At the HSE06 level, C13H13AgN2O2S [P-1] shows a calculated direct band gap of 3.93 eV and a calculated electronic band gap Eg with SOC included of 3.60 eV.
At the HSE06 level, nickel dioxide [P63/mmc] shows a calculated direct band gap of 2.83 eV and a calculated electronic band gap Eg with SOC included of 2.71 eV.
According to r2SCAN+rVV10, Rb6Br5F [C2/m] has a calculated direct band gap of 4.77 eV.
According to GW (G0W0@r2SCAN), La3CuO6 [P2/m] has a calculated direct band gap of 2.72 eV, a quasiparticle weight at the valence band maximum of 0.72, a quasiparticle renormalization factor Z at the CBM of 0.72, a calculated electronic band gap Eg with SOC included of 2.50 eV and a calculated minimum direct band gap with spin-orbit coupling of 2.71 eV.
At the HSE06 level, Sr4SBr6 [P42/nmc] shows a calculated direct band gap of 4.96 eV and a calculated electronic band gap Eg with SOC included of 4.93 eV.
At the HSE06 level, Na4AgCl5 [Immm] shows a calculated direct band gap of 4.68 eV and a calculated electronic band gap Eg with SOC included of 4.23 eV.
At the HSE06 level, AcRh(AsO4)2 [C2/m] shows a calculated direct band gap of 3.47 eV, a calculated electronic band gap Eg with SOC included of 3.38 eV and a calculated minimum direct band gap with spin-orbit coupling of 3.48 eV.
According to HSE06, RhTaO4 [Cmmm] has a calculated direct band gap of 1.21 eV, a calculated electronic band gap Eg with SOC included of 1.27 eV and a calculated minimum direct band gap with spin-orbit coupling of 1.27 eV.
According to r2SCAN+rVV10, TmBr2F [Immm] (remark: 4f levels left out) has a calculated direct band gap of 4.29 eV.
According to HSE06, Cs4WF10 [I4] has a calculated direct band gap of 3.87 eV, a calculated electronic band gap Eg with SOC included of 3.81 eV and a calculated minimum direct band gap with spin-orbit coupling of 3.82 eV.
According to HSE06, KPb2CeSe4 [P2/m] has a calculated direct band gap of 1.83 eV.
At the HSE06 level, KCr(C2O4)2·2H2O [C2/m] shows a calculated direct band gap of 5.13 eV.
According to HSE06, barium sulfate [Cmcm] has a calculated direct band gap of 7.56 eV and a calculated electronic band gap Eg with SOC included of 7.47 eV.
According to HSE06, C11H18N4S3 [P21] has a calculated direct band gap of 3.68 eV and a calculated electronic band gap Eg with SOC included of 3.35 eV.
At the GW (G0W0@r2SCAN) level, ZnTiN2 [I-42d] shows a calculated direct band gap of 3.74 eV, a quasiparticle weight at the valence band maximum of 0.75, a quasiparticle renormalization factor Z at the CBM of 0.77, a calculated electronic band gap Eg with SOC included of 2.89 eV and a calculated minimum direct band gap with spin-orbit coupling of 3.73 eV.
According to HSE06, Rb2SnTeS2 [C2/m] has a calculated direct band gap of 2.72 eV, a calculated electronic band gap Eg with SOC included of 2.42 eV and a calculated minimum direct band gap with spin-orbit coupling of 2.59 eV.
At the HSE06 level, Li2BaSnSe4 [I-42m] shows a calculated direct band gap of 2.60 eV, a calculated electronic band gap Eg with SOC included of 2.60 eV and a calculated minimum direct band gap with spin-orbit coupling of 2.60 eV. Measurements on it find a band gap of 2.18 eV (powder) and a band gap of 2.18 eV (tetragonal).
At the HSE06 level, AcSb [Fm-3m] shows a calculated direct band gap of 0.63 eV and a calculated electronic band gap Eg with SOC included of 0.00 eV.
At the HSE06 level, Ni(VO)2(PO4)2 [P21/c] shows a calculated direct band gap of 3.33 eV.
According to HSE06, Li4CrMoO6 [C2] has a calculated direct band gap of 2.07 eV.
At the GW (G0W0@r2SCAN) level, ordered Cd0.25Zn0.75Se [P-4m2] shows a calculated direct band gap of 2.36 eV, a quasiparticle weight at the valence band maximum of 0.78, a quasiparticle renormalization factor Z at the CBM of 0.81, a calculated electronic band gap Eg with SOC included of 2.24 eV and a calculated minimum direct band gap with spin-orbit coupling of 2.24 eV. When Cd0.25Zn0.75Se (alloy, F-43m) is measured, the band gap is 2.46 eV (film, 15 K, photoluminescence).
At the GW (G0W0@r2SCAN) level, Mg3Se2S [Cc] shows a calculated direct band gap of 4.84 eV, a quasiparticle weight at the valence band maximum of 0.79, a quasiparticle renormalization factor Z at the CBM of 0.83, a calculated electronic band gap Eg with SOC included of 4.75 eV and a calculated minimum direct band gap with spin-orbit coupling of 4.75 eV.
According to HSE06, LiWMoO3(PO4)2 [Cm] has a calculated direct band gap of 2.70 eV.
According to HSE06, Cu2OsBr6 [R-3] has a calculated direct band gap of 1.12 eV.